Computed values

| crystal | symmetry | case | experimental value | method | remark | result |
|---|---|---|---|---|---|---|
| Lu3Sb3TeO12 | #1 | - | - | HSE12s | - | computed band gap 3.38 eV |
| VNbO4 | #12 | - | - | PET-OMat-S (machine-learned potential) | - | bulk modulus 155 GPa |
| cubic double perovskite Cs2KInCl6 | - | - | - | PBEsol | - | computed widest gap near the Fermi level 3.635 eV; computed gap between filled and empty levels 3.635 eV |
| Cs2VCl4Br2 | #139 | (101) surface plane, film thickness 11.9 Å | - | LDA | - | density of states within about 0.2 eV of the Fermi level 0.855 states/eV per atom; spin polarisation near the Fermi level 100 %; largest spin moment on one atom 0.910 μB |
| Pt2CuZn | I4/mmm | (100) surface, 7.9 Å film | - | HSE06 | doubtful: it includes the strain energy of another functional's geometry | surface energy 1.76 J/m2 |
| PtCuTe4 | #10 | - | - | PBEsol | - | density of states within about 0.4 eV of the Fermi level 0.525 states/eV per atom |
| Ti4NiGe3 | #140 | - | - | HSE06 | - | computed band gap 0.00 eV |
| Cs2CaI4 | #139 | (100) surface plane, film thickness 15.1 Å | - | HISS | - | electron affinity 1.53 eV |
| Al4Zr4Te3Se | I4mm | - | - | SCAN+rVV10 | - | density of states within about 0.4 eV of the Fermi level 0.646 states/eV per atom |
| Ga4Al4N7P | #6 | point defect Pb_Al (site 1 of 4), site fraction 1/8 | - | HSE06 | doubtful: it includes the strain energy of another functional's geometry | substitution energy 5.88 eV |
| CoNi2Sn4 | #12 | - | - | SevenNet-0 (machine-learned potential) | - | bulk modulus 107 GPa |
| Sc2SbSe | #59 | (001) surface plane, film thickness 20.7 Å | - | LDA | - | density of states within about 0.2 eV of the Fermi level 0.540 states/eV per atom |
| Mg4Pt2GaGe | #187 | - | - | HSE06 | - | computed band gap 0.00 eV |
| HfVS2Te2 | - | ultrathin sheet | - | r2SCAN+rVV10 | - | net magnetic moment 0.21 μB/atom |
| MgZn3S4 | #8 | (010) surface plane, film thickness 9.6 Å | - | HISS | - | ionization energy 7.27 eV |
| Zr4RuOs3Fe4Sn4 | #215 | - | - | PET-OMat-S (machine-learned potential) | - | bulk modulus 175 GPa |
| YCu4Al2 | #139 | (101) surface plane, film thickness 11.9 Å | - | r2SCAN+SOC | - | density of states within about 0.2 eV of the Fermi level 0.317 states/eV per atom |
| W3Mo5 | Pmm2 | V substituting for Mo (site 3 of 5), 1 in 20 | - | r2SCAN | - | substitution energy -0.49 eV |
| Zr5Sb3 | #193 | neutral point defect Sb_Zr (5-fold site), Sb-rich environment, 48 atoms per supercell | - | AM05 | doubtful: it includes the strain energy of another functional's geometry | formation energy -1.82 eV |
| HfSi2 | #180 | - | HfSi2 (Cmcm): volume 16.23 Å³/atom (diffraction) | PBEsol | - | volume 15.8 Å³/atom |
| Ba2TiNbO6 | #225 | neutral point defect V_Nb, 40-atom host supercell | - | PBEsol | - | density of states within about 0.4 eV of the Fermi level 0.209 states/eV per atom |
| Heusler Co2MnGa | #225 | point defect Al_Ga, site fraction 1/8 | - | GAM | - | density of states within about 0.4 eV of the Fermi level 0.889 states/eV per atom; spin polarisation near the Fermi level -18.78 %; net spin moment of the cell 39.11 μB; largest spin moment on one atom 3.129 μB |
| In8TeS3Se4 | #6 | neutral point defect V_Se (site 3 of 4), 32-atom host supercell | - | HSEsol | - | computed widest gap near the Fermi level 0.833 eV; computed gap between filled and empty levels 0.833 eV |
| HfPdCu | #129 | point defect Ag_Pd, site fraction 1/8 | - | PET-OMat-S (machine-learned potential) | - | substitution energy 1.30 eV |